{"compound": "Rb3ScF6", "space_group": "Fm-3m", "method": "GGA-PBEsol", "volume [Å^3/atom]": 19.6}
{"compound": "Hf3Sc3Ru4Ni2", "space_group": "I4/mmm", "method": "MACE-MPA-0 (machine-learned potential)", "volume [Å^3/atom]": 16.6}
{"compound": "FePd3Ni4", "space_group": "I4/mmm", "method": "GGA-PBEsol", "volume [Å^3/atom]": 12.2}
{"compound": "Ti4NiBi2", "space_group": "I4/mcm", "method": "PET-OMat-S (machine-learned potential)", "volume [Å^3/atom]": 19.5}
{"compound": "Mo2S3Se", "space_group": "P1", "method": "rev-vdW-DF2", "volume [Å^3/atom]": 18.5}
{"compound": "CsMgTlTe2", "space_group": "C2/m", "method": "r²SCAN", "volume [Å^3/atom]": 41.2}
{"compound": "Ta6Nb5", "space_group": "C2/m", "method": "r²SCAN", "volume [Å^3/atom]": 18.0}
{"compound": "NbMoAl2", "space_group": "P4mm", "method": "HSE06", "volume [Å^3/atom]": 16.2}
{"compound": "FeCoNi3Pt3", "space_group": "C2/m", "method": "EAM (force field)", "volume [Å^3/atom]": 12.1}
{"compound": "La3BiIn4O12", "space_group": "Pm", "method": "GGA-PBEsol", "volume [Å^3/atom]": 13.9}
{"compound": "In5CPN3", "space_group": "Cm", "method": "GGA-PBEsol", "remark": "doubtful: the cells may differ in a second way, such as a distortion that only some of them made, so their differences needn't come from the stated change", "volume [Å^3/atom]": 15.2}
{"compound": "VIr3In2", "space_group": "P4/mmm", "method": "PET-MAD-S 1.6 (machine-learned potential)", "volume [Å^3/atom]": 15.9}
{"compound": "Ge2Si", "space_group": "P2/m", "method": "r²SCAN", "volume [Å^3/atom]": 21.8}
{"compound": "TiVMo2N4", "space_group": "P2/m", "method": "r²SCAN", "volume [Å^3/atom]": 9.5}
{"compound": "VPt2S4Te2", "space_group": "C2/m", "method": "r2SCAN+D3(BJ)", "volume [Å^3/atom]": 21.5}
{"compound": "β-NaFeO2-type ZnGeN2", "method": "SevenNet-0 (machine-learned potential)", "volume [Å^3/atom]": 11.7, "lab value": "volume = 11.40 Å³/atom (diffraction)"}